{"formula": "hexagonal RuIr", "sg": "P6̄m2", "case": "+1% biaxial strain in the (10-10) plane", "xc": "PBE", "average volume per atom [A^3/atom]": 14.3}
{"formula": "tetragonal Co₄FePt₃", "sg": "I4/mmm", "case": "+1% biaxial strain in the (001) plane", "xc": "EAM (force field)", "energy relative to the unstrained structure [meV atom⁻¹]": 0.665, "avg. in-plane stress (+ = tension) [GPa]": 0.822}
{"formula": "β-cesium chloride", "case": "-2% uniaxial strain along [110]", "experiment": "unstrained CsCl (Pm-3m): static permittivity = 7.2 (table mostly at 300 K)", "xc": "PBEsol", "ε_s": 6.0}
{"formula": "ZrTi3Si4", "sg": "Pm", "xc": "RPBE", "average volume per atom [A^3/atom]": 16.0}
{"formula": "orthorhombic HfTaSi₄", "sg": "F222", "xc": "PBE", "D_calc [g/cm^3]": 8.464, "average nearest-neighbor distance [Å]": 2.599, "length of lattice vector a [Å]": 4.947, "lattice parameter b [Å]": 8.502, "unit-cell edge length c [Å]": 8.803, "average of the 10 shortest interatomic distances from the Ta site [Å]": 2.770}
{"formula": "tetragonal tungsten disilicide", "sg": "I4/mmm", "case": "-0.75% uniaxial strain along [100]", "experiment": "unstrained WSi2 (tetragonal, I4/mmm): a = 3.21, c = 7.88 Å, density = 9.87 g/cm³ (theoretical density)", "xc": "PBE", "unit-cell edge length c [Å]": 7.877, "D_calc [g/cm^3]": 9.759, "average nearest-neighbor distance [Å]": 2.614, "shortest Si–neighbor distance in the first coordination shell [Å]": 2.609, "longest Si bond length in the first coordination shell [Å]": 2.637, "mean transverse strain ε_trans [%]": 0.146}
{"formula": "tetragonal TaPdGe", "sg": "P4/nmm", "xc": "LDA", "density of states within about 0.2 eV of the Fermi energy [states/eV per atom]": 0.659}
{"formula": "tetragonal SrPbHfTiO₆", "sg": "I4̄", "case": "-1% biaxial strain in the (100) plane", "xc": "MACE-MPA-0 (machine-learned potential)", "energy relative to the unstrained structure [meV atom⁻¹]": 2.626, "avg. in-plane stress (+ = tension) [GPa]": -3.244}
{"formula": "cubic Cu₂AuSn", "sg": "F4̄3m", "xc": "r2SCAN", "average volume per atom [A^3/atom]": 16.0}
{"formula": "tetragonal KLaTi₂O₆", "sg": "P4/mmm", "xc": "PBEsol+U", "calculated lowest direct bandgap [eV]": 2.439}
{"formula": "HfZrC2", "sg": "R-3m", "case": "-1.5% biaxial strain in the (0001) plane", "xc": "PBEsol", "perpendicular strain ε_⊥ along the (0001) normal [%]": 0.874}
{"formula": "tetragonal Li₂BaGa₂", "sg": "I4/mmm", "xc": "PBE", "remark": "without LO-TO splitting", "maximum zone-center phonon frequency (no LO-TO splitting) [cm-1]": 294}
{"formula": "rhombohedral ZrSi₄C₃Ge₂", "sg": "R3m", "case": "at 6 GPa", "xc": "GFN1-xTB (tight binding)", "remark": "doubtful: this method may have relaxed the cell to another structure than the given one", "density of states within about 0.2 eV of the Fermi energy [states/eV per atom]": 0.447}
{"formula": "cuprite copper(I) oxide", "case": "+1.2% biaxial strain in the (001) plane", "experiment": "unstrained Cu2O (Pn-3m): volume = 12.96 Å³/atom (diffraction)", "xc": "PET-OMAD-S (machine-learned potential)", "average volume per atom [A^3/atom]": 12.6}
{"formula": "monoclinic TiTaGeSi₃", "sg": "C2", "case": "at 4.5 GPa", "xc": "PBE", "calculated electronic band gap [eV]": 0.00}
{"formula": "hexagonal Nb₅N₆", "sg": "P6₃/mcm", "experiment": "volume = 11.02 Å³/atom (diffraction)", "xc": "r2SCAN", "average volume per atom [A^3/atom]": 11.1}